DFT-PBEsol gives triclinic ordered Ba1.5Sr0.5N2Br in No. 1 a volume per atom of 23 Å^3/atom.
r²SCAN+D3(BJ) gives monoclinic germanium(IV) sulfide in No. 14 a Ge-site bond length averaged over the 4 nearest neighbours of 2.226 Å.
PET-MAD-S 1.6 (machine-learned potential) predicts that AgInSe2O8 in C2/m (remark: without LO-TO splitting) has a highest-frequency Γ mode without LO–TO splitting of 943 1/cm.
PET-MAD-S 1.6 (machine-learned potential) predicts that monoclinic BaGeS2 in No. 6 has a formation enthalpy of -1.4 eV per atom.
Stillinger-Weber (force field) gives orthorhombic ordered Zn0.75Cd0.25Se in No. 38 a volume per atom of 26 Å^3/atom.
DFT (r2SCAN) gives monoclinic CaMg3Se4 in No. 8 ([010] axis strained uniaxially by -1.2%) a min. optical phonon freq. at Γ (imag. as negative) of 40.88 1/cm, a mean clamped-ion dielectric constant of 4.143 and a mean long-wavelength refractive index of 2.035.
PET-OMAD-S (machine-learned potential) gives ScTiRh in P4/nmm a C44 of 51.23 GPa, an isotropic Poisson ratio (VRH) of 0.302, a longitudinal acoustic velocity (polycrystalline average) of 5.109 km s⁻¹, an isotropic aggregate V_S of 2.723 km s⁻¹ and a θ_D from elastic constants of 352.1 K.
DFT-PBEsol gives trigonal SrCd2N2 in No. 164 a bulk modulus K of 99 GPa.
DFT-PBEsol predicts that monoclinic ordered Rb2PdAs1.5P0.5 in No. 6 (remark: doubtful) has a hole effective mass m_h* harmonically averaged over directions of 0.602 m0.
DFT (r2SCAN) predicts that rhombohedral SnHg3ZnS5 in No. 160 has a ρ of 6.061 g/cm3, a mean nearest-neighbor separation of 2.512 Å, a length of lattice vector a of 4.091 Å, a cell length c of 53.66 Å and a Sn-site bond length averaged over the 4 nearest neighbours of 2.807 Å.
hybrid DFT (HSE06) predicts that Ca2ZnPtN in P4/mmm has a formation enthalpy of -0.6 eV per atom.
DFT (r2SCAN) predicts that monoclinic ordered Ba0.5Ca0.5AgAs0.25P0.75 in No. 8 (remark: doubtful: the gap is so narrow that the bands may be inverted) has an electron effective mass of 0.62 m0.
rVV10 predicts that orthorhombic TaVSn in No. 74 (using the TaVGa cell parameters) has an electronic density of states near the Fermi level (within about 0.2 eV) of 0.726 states/eV per atom.
vdW-DF3-opt2 predicts that GaB2P2Sb in P3m1 has a volume per atom of 17 Å^3/atom.
r²SCAN+D3(BJ) predicts that La2AlSbTe6 in Cm has a calculated minimum vertical band gap of 1.064 eV.
N12 gives hexagonal ScPt2Zn3 in No. 191 (ε_biax = +1% in the (0001) plane) an electronic density of states near the Fermi level (within about 0.2 eV) of 0.585 states/eV per atom, a strain energy per atom of 2.022 meV atom⁻¹ and an avg. in-plane stress (+ = tension) of 2.129 GPa.
DSH predicts that rhombohedral Rb2InBiI6 in No. 146 (at 3 GPa) has a calculated minimum vertical band gap of 1.769 eV.
OFR2 predicts that hexagonal WMo5C6 in No. 187 has an electronic density of states near the Fermi level (within about 0.4 eV) of 0.218 states/eV per atom.
DFT (r2SCAN) predicts that hexagonal Cu3Sn in No. 194 (ε_biax = -2% in the (0001) plane) (remark: without LO-TO splitting) has a highest-frequency Γ mode without LO–TO splitting of 219 1/cm.
DFT-PBEsol predicts that tetragonal ordered Hg0.5Zn0.5S in No. 122 has an electron effective mass of 0.07 m0.
DFT-PBEsol gives hexagonal MgMoN2 in No. 194 ([0001] axis strained uniaxially by +2%) (remark: without LO-TO splitting) a highest-frequency Γ mode without LO–TO splitting of 766 1/cm.
DFT-PBEsol gives Zr2TiCu in P4/mmm a room-temperature resistivity of 39 μΩ cm.
rVV10 predicts that Pb2TiS3Se3 in P3m1 (remark: without LO-TO splitting) has a highest-frequency Γ mode without LO–TO splitting of 258 1/cm.
DFT-PBEsol predicts that Mo2Sn3Ge in Fmm2 has a θ_D from elastic constants of 381.1 K.
DFT-PBEsol predicts that trigonal Hf2N2Se in No. 164 has a calculated minimum vertical band gap of 1.750 eV.
DFT-PBEsol predicts that tetragonal MnGaGe in No. 129 ([100] axis strained uniaxially by -0.8%) has a net magnetization of 0.6 μB/atom. In experiments on unstrained MnGaGe (Cu2Sb type, P4/nmm), the saturation moment per atom is 0.553 μB.
SevenNet-l3i5 (machine-learned potential) gives Ba2AuO4 in I4/mmm a modulus of rigidity (Hill average) of 39.58 GPa, a VRH-averaged elastic modulus E of 104.0 GPa, a C11 of 159.5 GPa, a C12 of 56.43 GPa, a C13 of 60.16 GPa and a C33 of 164.3 GPa.
DFT-PBEsol gives CaPbTe2 in R-3m an electron effective mass of 0.18 m0.
rVV10 gives rhombohedral HfTeHBr in No. 160 a calculated minimum vertical band gap of 1.730 eV.
hybrid DFT (HSE06) gives rhombohedral BeMg3S2Se2 in No. 160 a calculated electronic band gap of 3.8 eV.
DFT-PBEsol predicts that hexagonal yttrium dicarbide in No. 191 has a calculated electronic band gap of 0.0 eV. Experimentally, YC2 (I4/mmm) has a band gap of 0 eV (a metal, no gap).
DFT (LDA) predicts that 3R-copper(I) aluminate (ε_biax = +3% in the (10-10) plane) has a static relative permittivity of 10. In experiments on unstrained CuAlO2 (R-3m), the static permittivity is 9.3 (single crystal, in the basal plane, infrared reflectance and fringe fit).